DFT results

| Formula | Symmetry | Case | Method | Remark | Result | observed |
|---|---|---|---|---|---|---|
| K$_3$OCl | #62 | - | r2SCAN | - | mean atomic volume 26.7 Å³/atom | - |
| Cu$_3$(AsO$_4$)$_2$ | #2 | - | r2SCAN+U | - | bulk elastic modulus 75 GPa | - |
| NaBaNb$_2$O$_6$ | #123 | - | r2SCAN | - | mean atomic volume 13.1 Å³/atom | - |
| Co$_2$As$_2$O$_5$ | #15 | - | r2SCAN+U | - | bulk elastic modulus 40 GPa | - |
| Hf$_2$TiN$_3$ | #139 | j: 0.0, double counting: following, bands: r2scan, kelvin: 600 | r2SCAN+DMFT at 600 K with J = 0 eV, paramagnetic | - | paramagnetic DMFT band gap 0.0 eV; m*/m$_{band}$ (DMFT) 1.15; DMFT-calculated electronic heat capacity coefficient per f.u. 5.3 mJ/(mol K²); DMFT long-time local moment along one axis in the paramagnetic state, maximum over sites 0.10 μB; max. local √⟨m_z²⟩ (DMFT) 1.353 μB | - |
| La3FeO6 | Cmc21 | - | derived from the RPA on the spins' coupling (on r2SCAN+U's orbitals) | too small to rank the orders | E$_{FM}$ − E$_{AFM}$ for the lowest antiparallel configuration (RPA) 0.0 meV per magnetic atom | - |
| CaPrNi$_2$O$_6$(001) slab | #31 | - | r2SCAN | - | surface energy 1.41 J/m² | - |
| ZrNb$_7$(21$\bar{3}$1) slab | #166 | - | r2SCAN | - | surface energy 2.18 J/m² | - |
| In$_2$O$_3$ | #46 | - | HSE06 | - | theoretical energy band gap 1.87 eV | In2O3 (cubic bixbyite, Ia-3): band gap = 2.9 eV |
| CuNiGe$_2$O$_6$ | #2 | double counting: following, bands: r2scan, kelvin: 600 | r2SCAN+DMFT at 600 K | - | spectral weight on magnetic ions normalised to the total at the poorer edge of the DMFT energy gap, assigned 0 if there is no gap or a broad band sets it 7 % | - |
| rhombohedral GeTe | - | - | HSE06 | - | theoretical minimum direct band gap 0.96 eV | - |
| Ba$_3$Lu$_2$O$_6$(001) slab | #139 | - | r2SCAN | - | ionization energy 4.18 eV | - |
| BaPt2As2 | P4/nmm | (102) surface | r2SCAN | perhaps lowered by a distortion | surface energy 0.62 J/m² | - |
| ZnCr2O4 | Fd-3m | - | HSE06 | - | largest atomic magnetic moment 2.45 μB; magnetization 0.00 T; energy gain of the FM state over the most stable alternative spin configuration -29 meV per magnetic atom | - |
| BeAlSiO4(OH) | P21/c | - | r2SCAN | - | mass density 3.09 g cm⁻³; decomposition energy ΔE$_d$ (compound minus competing phases) -3 meV/atom; cohesive energy (E$_{coh}$) 5.97 eV/atom | density = 3.1 g/cm³ (euclase, 298 K) |
| VSn$_2$ | #70 | - | r2SCAN | - | mass density 7.71 g cm⁻³; decomposition energy ΔE$_d$ (compound minus competing phases) 38 meV/atom; cohesive energy (E$_{coh}$) 3.78 eV/atom; density of states at the Fermi level 0.47 per eV per atom | - |
| TiCrC$_2$ | #194 | - | r2SCAN | - | mean atomic volume 9.1 Å³/atom | - |
| GdScO$_3$ | #62 | - | HSE06 | - | theoretical energy band gap 6.19 eV | - |
| TiGeO$_4$ | #65 | temperature: 300, carriers: electrons, doping: 19 | r2SCAN | - | effective POP energy 80 meV; AMSET input longitudinal modulus 412 GPa | - |
| V9O22 | P21/m | - | r2SCAN | - | mass density 3.54 g cm⁻³; decomposition energy ΔE$_d$ (compound minus competing phases) 30 meV/atom; cohesive energy (E$_{coh}$) 5.84 eV/atom; density of states at the Fermi level 0.09 per eV per atom | - |
| K2PbO2 | P-1 | - | r2SCAN+rVV10 | - | mean atomic volume 21.8 Å³/atom | - |
| Sr$_2$O(CN$_2$) | #62 | - | HSE06 | - | theoretical energy band gap 5.06 eV | - |
| MnAl$_3$ | #139 | - | PBEsol+DMFT at 600 K with a fixed double counting | - | spectral weight on magnetic ions normalised to the total at the poorer edge of the DMFT energy gap, assigned 0 if there is no gap or a broad band sets it 0.00 % | - |
| Sr3(BO3)2 | R-3c | - | r2SCAN | - | bulk elastic modulus 79 GPa | - |